Calculated properties

CuZn7 (Fm-3m); r2SCAN, harmonic; lowest zone-center optical phonon frequency from r2SCAN (imaginary modes shown as negative) 96 1/cm; r2SCAN frequency of the highest-lying Γ phonon before the LO-TO correction 214 1/cm; lowest cell-doubling phonon frequency (r2SCAN, negative if imaginary) 70 1/cm; most negative vibrational frequency with the r2SCAN meta-GGA (0 if all frequencies are real) 0 1/cm; highest frequency in the r²SCAN phonon dispersion 214 1/cm; phonon DOS centroid (r2SCAN) 129 1/cm
niobium phosphide Nb₃P (I-4); r2SCAN, harmonic; lowest zone-center optical phonon frequency from r2SCAN (imaginary modes shown as negative) 95 1/cm; r2SCAN frequency of the highest-lying Γ phonon before the LO-TO correction 383 1/cm; lowest cell-doubling phonon frequency (r2SCAN, negative if imaginary) 56 1/cm; most negative vibrational frequency with the r2SCAN meta-GGA (0 if all frequencies are real) 0 1/cm; highest frequency in the r²SCAN phonon dispersion 384 1/cm; phonon DOS centroid (r2SCAN) 209 1/cm
Sc2InSe (P63/mmc); r2SCAN, harmonic; lowest zone-center optical phonon frequency from r2SCAN (imaginary modes shown as negative) 64 1/cm; r2SCAN frequency of the highest-lying Γ phonon before the LO-TO correction 265 1/cm; lowest cell-doubling phonon frequency (r2SCAN, negative if imaginary) 12 1/cm; most negative vibrational frequency with the r2SCAN meta-GGA (0 if all frequencies are real) 0 1/cm; highest frequency in the r²SCAN phonon dispersion 265 1/cm; phonon DOS centroid (r2SCAN) 158 1/cm
Ca₂TiSnSi₂O₁₀ (P-1), element: Ca; r2SCAN, harmonic; lowest zone-center optical phonon frequency from r2SCAN (imaginary modes shown as negative) 73 1/cm; r2SCAN frequency of the highest-lying Γ phonon before the LO-TO correction 976 1/cm; lowest cell-doubling phonon frequency (r2SCAN, negative if imaginary) 49 1/cm; most negative vibrational frequency with the r2SCAN meta-GGA (0 if all frequencies are real) 0 1/cm; highest frequency in the r²SCAN phonon dispersion 1026 1/cm; phonon DOS centroid (r2SCAN) 432 1/cm
potassium titanium oxide K₂Ti₂O₅ (C2/m); r2SCAN, harmonic; lowest zone-center optical phonon frequency from r2SCAN (imaginary modes shown as negative) -6 1/cm; r2SCAN frequency of the highest-lying Γ phonon before the LO-TO correction 907 1/cm; lowest cell-doubling phonon frequency (r2SCAN, negative if imaginary) -15 1/cm; most negative vibrational frequency with the r2SCAN meta-GGA (0 if all frequencies are real) -30 1/cm; highest frequency in the r²SCAN phonon dispersion 936 1/cm
ordered Cd₀.₂₅Zn₀.₇₅O (P3m1); r2SCAN, harmonic; lowest zone-center optical phonon frequency from r2SCAN (imaginary modes shown as negative) 44 1/cm; r2SCAN frequency of the highest-lying Γ phonon before the LO-TO correction 579 1/cm; lowest cell-doubling phonon frequency (r2SCAN, negative if imaginary) 24 1/cm; most negative vibrational frequency with the r2SCAN meta-GGA (0 if all frequencies are real) 0 1/cm; highest frequency in the r²SCAN phonon dispersion 581 1/cm; phonon DOS centroid (r2SCAN) 298 1/cm
double perovskite Ba₂MgWO₆; r2SCAN, harmonic; lowest zone-center optical phonon frequency from r2SCAN (imaginary modes shown as negative) 122 1/cm; r2SCAN frequency of the highest-lying Γ phonon before the LO-TO correction 811 1/cm; lowest cell-doubling phonon frequency (r2SCAN, negative if imaginary) 80 1/cm; most negative vibrational frequency with the r2SCAN meta-GGA (0 if all frequencies are real) 0 1/cm; highest frequency in the r²SCAN phonon dispersion 811 1/cm; phonon DOS centroid (r2SCAN) 323 1/cm [experiment: highest zone-centre phonon 817 cm⁻¹ (ordered perovskite, nu1 mode of WO6 octahedron, Raman)]
titanium tungsten nitride Ti₃WN₆ (Cmc2₁); r2SCAN, harmonic; lowest zone-center optical phonon frequency from r2SCAN (imaginary modes shown as negative) 51 1/cm; r2SCAN frequency of the highest-lying Γ phonon before the LO-TO correction 967 1/cm; lowest cell-doubling phonon frequency (r2SCAN, negative if imaginary) 38 1/cm; most negative vibrational frequency with the r2SCAN meta-GGA (0 if all frequencies are real) 0 1/cm; highest frequency in the r²SCAN phonon dispersion 985 1/cm; phonon DOS centroid (r2SCAN) 420 1/cm
Hg3ZnTe4 (I-42m); r2SCAN+rVV10, harmonic; lowest zone-center optical phonon frequency from r2SCAN (imaginary modes shown as negative) 17 1/cm; r2SCAN frequency of the highest-lying Γ phonon before the LO-TO correction 176 1/cm; lowest cell-doubling phonon frequency (r2SCAN, negative if imaginary) 13 1/cm; most negative vibrational frequency with the r2SCAN meta-GGA (0 if all frequencies are real) 0 1/cm; highest frequency in the r²SCAN phonon dispersion 181 1/cm; phonon DOS centroid (r2SCAN) 95 1/cm
Li2CaGeO4 (I-42m); r2SCAN, harmonic; lowest zone-center optical phonon frequency from r2SCAN (imaginary modes shown as negative) 185 1/cm; r2SCAN frequency of the highest-lying Γ phonon before the LO-TO correction 732 1/cm; lowest cell-doubling phonon frequency (r2SCAN, negative if imaginary) 106 1/cm; most negative vibrational frequency with the r2SCAN meta-GGA (0 if all frequencies are real) 0 1/cm; highest frequency in the r²SCAN phonon dispersion 819 1/cm; phonon DOS centroid (r2SCAN) 394 1/cm
gallium aluminum nitride GaAl₂N₃ (Cm); r2SCAN, harmonic; lowest zone-center optical phonon frequency from r2SCAN (imaginary modes shown as negative) 164 1/cm; r2SCAN frequency of the highest-lying Γ phonon before the LO-TO correction 792 1/cm; lowest cell-doubling phonon frequency (r2SCAN, negative if imaginary) 106 1/cm; most negative vibrational frequency with the r2SCAN meta-GGA (0 if all frequencies are real) 0 1/cm; highest frequency in the r²SCAN phonon dispersion 871 1/cm; phonon DOS centroid (r2SCAN) 494 1/cm
Er₂O₂Te (I4/mmm); r2SCAN, harmonic; lowest zone-center optical phonon frequency from r2SCAN (imaginary modes shown as negative) 61 1/cm; r2SCAN frequency of the highest-lying Γ phonon before the LO-TO correction 541 1/cm; lowest cell-doubling phonon frequency (r2SCAN, negative if imaginary) -47 1/cm; most negative vibrational frequency with the r2SCAN meta-GGA (0 if all frequencies are real) -47 1/cm; highest frequency in the r²SCAN phonon dispersion 615 1/cm
Sr2La2O5 (C2/c); r2SCAN, harmonic; lowest zone-center optical phonon frequency from r2SCAN (imaginary modes shown as negative) 7 1/cm; r2SCAN frequency of the highest-lying Γ phonon before the LO-TO correction 512 1/cm; lowest cell-doubling phonon frequency (r2SCAN, negative if imaginary) 6 1/cm; most negative vibrational frequency with the r2SCAN meta-GGA (0 if all frequencies are real) 0 1/cm; highest frequency in the r²SCAN phonon dispersion 514 1/cm; phonon DOS centroid (r2SCAN) 232 1/cm
scandium molybdenum oxide Sc₂MoO₆ (P321); r2SCAN, harmonic; lowest zone-center optical phonon frequency from r2SCAN (imaginary modes shown as negative) 40 1/cm; r2SCAN frequency of the highest-lying Γ phonon before the LO-TO correction 816 1/cm; lowest cell-doubling phonon frequency (r2SCAN, negative if imaginary) 57 1/cm; most negative vibrational frequency with the r2SCAN meta-GGA (0 if all frequencies are real) 0 1/cm; highest frequency in the r²SCAN phonon dispersion 816 1/cm; phonon DOS centroid (r2SCAN) 376 1/cm
defect chalcopyrite CdIn₂Te₄; r2SCAN+rVV10, harmonic; lowest zone-center optical phonon frequency from r2SCAN (imaginary modes shown as negative) 46 1/cm; r2SCAN frequency of the highest-lying Γ phonon before the LO-TO correction 177 1/cm; lowest cell-doubling phonon frequency (r2SCAN, negative if imaginary) 24 1/cm; most negative vibrational frequency with the r2SCAN meta-GGA (0 if all frequencies are real) 0 1/cm; highest frequency in the r²SCAN phonon dispersion 185 1/cm; phonon DOS centroid (r2SCAN) 105 1/cm [experiment: CdIn2Te4 (I-42m): highest zone-centre phonon 169 cm⁻¹ (infrared reflectivity)]
Hf2NbAl (P4/mmm); r2SCAN, harmonic; lowest zone-center optical phonon frequency from r2SCAN (imaginary modes shown as negative) 104 1/cm; r2SCAN frequency of the highest-lying Γ phonon before the LO-TO correction 260 1/cm; lowest cell-doubling phonon frequency (r2SCAN, negative if imaginary) 55 1/cm; most negative vibrational frequency with the r2SCAN meta-GGA (0 if all frequencies are real) 0 1/cm; highest frequency in the r²SCAN phonon dispersion 282 1/cm; phonon DOS centroid (r2SCAN) 152 1/cm
Cd3SiO5 (P4/nmm); r2SCAN, harmonic; lowest zone-center optical phonon frequency from r2SCAN (imaginary modes shown as negative) 44 1/cm; r2SCAN frequency of the highest-lying Γ phonon before the LO-TO correction 952 1/cm; lowest cell-doubling phonon frequency (r2SCAN, negative if imaginary) 44 1/cm; most negative vibrational frequency with the r2SCAN meta-GGA (0 if all frequencies are real) 0 1/cm; highest frequency in the r²SCAN phonon dispersion 1013 1/cm; phonon DOS centroid (r2SCAN) 349 1/cm
Hf2ZrN4 (Cmcm); r2SCAN, harmonic; lowest zone-center optical phonon frequency from r2SCAN (imaginary modes shown as negative) 47 1/cm; r2SCAN frequency of the highest-lying Γ phonon before the LO-TO correction 718 1/cm; lowest cell-doubling phonon frequency (r2SCAN, negative if imaginary) 36 1/cm; most negative vibrational frequency with the r2SCAN meta-GGA (0 if all frequencies are real) 0 1/cm; highest frequency in the r²SCAN phonon dispersion 736 1/cm; phonon DOS centroid (r2SCAN) 362 1/cm
Sr-Ca-Pd compound Sr₂CaPd (Pnma); r2SCAN, harmonic; lowest zone-center optical phonon frequency from r2SCAN (imaginary modes shown as negative) 26 1/cm; r2SCAN frequency of the highest-lying Γ phonon before the LO-TO correction 177 1/cm; lowest cell-doubling phonon frequency (r2SCAN, negative if imaginary) 22 1/cm; most negative vibrational frequency with the r2SCAN meta-GGA (0 if all frequencies are real) 0 1/cm; highest frequency in the r²SCAN phonon dispersion 179 1/cm; phonon DOS centroid (r2SCAN) 92 1/cm
calcium molybdenum oxide Ca₃MoO₆ (R-3); r2SCAN, harmonic; lowest zone-center optical phonon frequency from r2SCAN (imaginary modes shown as negative) 112 1/cm; r2SCAN frequency of the highest-lying Γ phonon before the LO-TO correction 778 1/cm; lowest cell-doubling phonon frequency (r2SCAN, negative if imaginary) 79 1/cm; most negative vibrational frequency with the r2SCAN meta-GGA (0 if all frequencies are real) 0 1/cm; highest frequency in the r²SCAN phonon dispersion 783 1/cm; phonon DOS centroid (r2SCAN) 345 1/cm
niobium rhenium boride Nb₂ReB₂ (P4/mbm); r2SCAN, harmonic; lowest zone-center optical phonon frequency from r2SCAN (imaginary modes shown as negative) 151 1/cm; r2SCAN frequency of the highest-lying Γ phonon before the LO-TO correction 586 1/cm; lowest cell-doubling phonon frequency (r2SCAN, negative if imaginary) 106 1/cm; most negative vibrational frequency with the r2SCAN meta-GGA (0 if all frequencies are real) 0 1/cm; highest frequency in the r²SCAN phonon dispersion 616 1/cm; phonon DOS centroid (r2SCAN) 338 1/cm
titanium nickel silicide Ti₂NiSi₂ (Immm); r2SCAN, harmonic; lowest zone-center optical phonon frequency from r2SCAN (imaginary modes shown as negative) 155 1/cm; r2SCAN frequency of the highest-lying Γ phonon before the LO-TO correction 487 1/cm; lowest cell-doubling phonon frequency (r2SCAN, negative if imaginary) 109 1/cm; most negative vibrational frequency with the r2SCAN meta-GGA (0 if all frequencies are real) 0 1/cm; highest frequency in the r²SCAN phonon dispersion 492 1/cm; phonon DOS centroid (r2SCAN) 272 1/cm
SiSe (Cmc2₁); r2SCAN+D4, harmonic; lowest zone-center optical phonon frequency from r2SCAN (imaginary modes shown as negative) 58 1/cm; r2SCAN frequency of the highest-lying Γ phonon before the LO-TO correction 525 1/cm; lowest cell-doubling phonon frequency (r2SCAN, negative if imaginary) 15 1/cm; most negative vibrational frequency with the r2SCAN meta-GGA (0 if all frequencies are real) 0 1/cm; highest frequency in the r²SCAN phonon dispersion 526 1/cm; phonon DOS centroid (r2SCAN) 245 1/cm
iron titanium silicide Fe₂TiSi (Fm-3m); r2SCAN, harmonic; lowest zone-center optical phonon frequency from r2SCAN (imaginary modes shown as negative) 314 1/cm; r2SCAN frequency of the highest-lying Γ phonon before the LO-TO correction 354 1/cm; lowest cell-doubling phonon frequency (r2SCAN, negative if imaginary) 207 1/cm; most negative vibrational frequency with the r2SCAN meta-GGA (0 if all frequencies are real) 0 1/cm; highest frequency in the r²SCAN phonon dispersion 470 1/cm; phonon DOS centroid (r2SCAN) 298 1/cm